Simulation summary

HSE06 hybrid DFT predicts that Ca_Pd^{0} (5-fold site) in Ca2PtPd3Ga4 (space group P-4m2, No. 115) (30-atom cell) has an average DOS within approximately ±0.4 eV of the Fermi level of 0.349 states/eV per atom.
r2SCAN+rVV10 gives Al substituting for Fe (15-fold site) in Fe5Si3 (space group P63/mcm) (1 in 20) an average DOS within approximately ±0.4 eV of the Fermi level of 0.620 states/eV per atom, a spin polarization ratio near the Fermi energy of -55.25 % and a maximum local spin moment of 2.303 μ_B.
HSE06 hybrid DFT gives Nb_Sc in ScAu2Zn (space group Fm-3m, No. 225) (25% Nb) an average DOS within approximately ±0.4 eV of the Fermi level of 0.376 states/eV per atom.
rVV10 gives V_S^{0} (site 4 of 7) in Ta3MoS7Se (space group R3m, No. 160) (36-atom cell) an average DOS within approximately ±0.4 eV of the Fermi level of 0.485 states/eV per atom.
DFT-LDA gives Ti3Sn (space group Pm-3m, No. 221) an average DOS within approximately ±0.4 eV of the Fermi level of 1.534 states/eV per atom.
rev-vdW-DF2 predicts that Mo_Al in PdAl (space group P2_13, No. 198) (1 in 16) has an average DOS within approximately ±0.4 eV of the Fermi level of 0.314 states/eV per atom.
DFT-LDA gives Cu3AgAu4O8 (space group Pm, No. 6) an average DOS within approximately ±0.4 eV of the Fermi level of 0.434 states/eV per atom.
HSE06 hybrid DFT gives La4BiAsSe2 (space group P2/m) an average DOS within approximately ±0.4 eV of the Fermi level of 0.348 states/eV per atom, a Voigt–Reuss–Hill shear modulus of 37.83 GPa, a Young's modulus (Voigt–Reuss–Hill average) of 95.20 GPa and a Poisson's ratio from the Hill-averaged bulk and shear moduli of 0.258.
r2SCAN meta-GGA gives Zr2Ti3NbN6 (space group P3m1, No. 156) an average DOS within approximately ±0.4 eV of the Fermi level of 0.393 states/eV per atom.
r2SCAN meta-GGA predicts that Mn_Sc in UScS3 (space group Cmcm, No. 63) (1 in 6) has an average DOS within approximately ±0.4 eV of the Fermi level of 0.559 states/eV per atom, a spin polarization ratio near the Fermi energy of 90.06 %, a net magnetic moment of the simulation cell (spin only) of 21.7 μ_B and a maximum local spin moment of 4.247 μ_B.
HSE06 hybrid DFT predicts that VIr2Zn (space group P4/mmm, No. 123) has an average DOS within approximately ±0.4 eV of the Fermi level of 0.506 states/eV per atom.
DFT-LDA gives V_Hf^{0} in CrTiHfN3 (space group P3m1, No. 156) (24-atom cell) (remark: not the ground state) an average DOS within approximately ±0.4 eV of the Fermi level of 0.463 states/eV per atom, a spin polarization ratio near the Fermi energy of 20.98 % and a maximum local spin moment of 2.270 μ_B.
TM gives MnNiN2 (space group I-42d) an average DOS within approximately ±0.4 eV of the Fermi level of 0.708 states/eV per atom.
TM predicts that MgIn2Ga2 (space group P4/mbm, No. 127) has an average DOS within approximately ±0.4 eV of the Fermi level of 0.446 states/eV per atom.
DFT (PBEsol) predicts that Co_Fe (next to 4 Al and 10 Fe) in triiron aluminide (space group P4/mmm, No. 123) (1 in 24) has an average DOS within approximately ±0.4 eV of the Fermi level of 1.090 states/eV per atom, a spin polarization ratio near the Fermi energy of -12.29 %, a net magnetic moment of the simulation cell (spin only) of 45.37 μ_B and a maximum local spin moment of 2.384 μ_B.
HSE06 hybrid DFT gives O_i^{0} in MgZr2N (space group R3m, No. 160) (28-atom cell) an average DOS within approximately ±0.4 eV of the Fermi level of 0.425 states/eV per atom.
HISS predicts that MnAu2 (space group Pnma) has an average DOS within approximately ±0.4 eV of the Fermi level of 0.273 states/eV per atom and a maximum local spin moment of 4.568 μ_B. Measurements on MnAu2 (I4/mmm) find an ordered moment of 3.5 μB (for Mn).
r2SCAN+rVV10 predicts that Ag_Cu (site 2 of 5) in Y2Cu7Al (space group P-4m2, No. 115) (1 in 28) has an average DOS within approximately ±0.4 eV of the Fermi level of 0.493 states/eV per atom.
DFT (PBEsol) gives SrCu2SnSb2 (space group P-3m1, No. 164) an average DOS within approximately ±0.4 eV of the Fermi level of 0.197 states/eV per atom.
mBEEF predicts that TiTaIr2Co4 (space group Pmm2, No. 25) has an average DOS within approximately ±0.4 eV of the Fermi level of 0.763 states/eV per atom.
DFT (PBEsol) gives BaMnFeAs2 (space group I-4m2) (remark: doubtful) an average DOS within approximately ±0.4 eV of the Fermi level of 0.773 states/eV per atom, a spin polarization ratio near the Fermi energy of 16.67 % and a maximum local spin moment of 2.742 μ_B.
MGGAC gives V_Y^{0} in YZrZn4 (space group F-43m, No. 216) (24-atom cell) an average DOS within approximately ±0.4 eV of the Fermi level of 0.749 states/eV per atom.
r2SCAN+SOC gives ordered Zr0.5Ti0.5Au3 (space group C2/m, No. 12) an average DOS within approximately ±0.4 eV of the Fermi level of 0.586 states/eV per atom.
r2SCAN+SOC predicts that orthorhombic platinum monosilicide (space group Pnma, No. 62) has an average DOS within approximately ±0.4 eV of the Fermi level of 0.231 states/eV per atom.
r2SCAN meta-GGA predicts that UAsSb (space group P4/nmm, No. 129) has an average DOS within approximately ±0.4 eV of the Fermi level of 0.890 states/eV per atom and a maximum local spin moment of 1.993 μ_B.
r2SCAN meta-GGA gives a neutral Ir vacancy (site 2 of 2) in Ir2Ni (space group Pnma) (24-atom cell) an average DOS within approximately ±0.4 eV of the Fermi level of 1.323 states/eV per atom.
optB88-vdW predicts that Ga_Pd^{0} in MgPdGa (space group P-6m2, No. 187) (36-atom cell) has an average DOS within approximately ±0.4 eV of the Fermi level of 0.332 states/eV per atom.
HSE06 hybrid DFT predicts that Pb_In (site 2 of 8) in In8N5As3 (space group P3m1, No. 156) (1 in 24) has an average DOS within approximately ±0.4 eV of the Fermi level of 0.111 states/eV per atom.
r2SCAN meta-GGA predicts that Cd_Ag in CaMgAgGa (space group F-43m, No. 216) (1 in 8) has an average DOS within approximately ±0.4 eV of the Fermi level of 0.384 states/eV per atom.
SG4 gives B_i^{0} in Sc4CN (space group C2/m, No. 12) (36-atom cell) an average DOS within approximately ±0.4 eV of the Fermi level of 0.696 states/eV per atom.
HSE06 hybrid DFT predicts that Mg_Nb (5-fold site) in gamma-Nb4N3 (space group I4/mmm, No. 139) (5% Mg) has an average DOS within approximately ±0.4 eV of the Fermi level of 0.309 states/eV per atom.
r2SCAN meta-GGA gives neutral antisite vanadium on the nickel sublattice in V2NiAu (space group P4/mmm, No. 123) (32-atom cell) an average DOS within approximately ±0.4 eV of the Fermi level of 0.905 states/eV per atom, a spin polarization ratio near the Fermi energy of 3.10 % and a maximum local spin moment of 1.645 μ_B.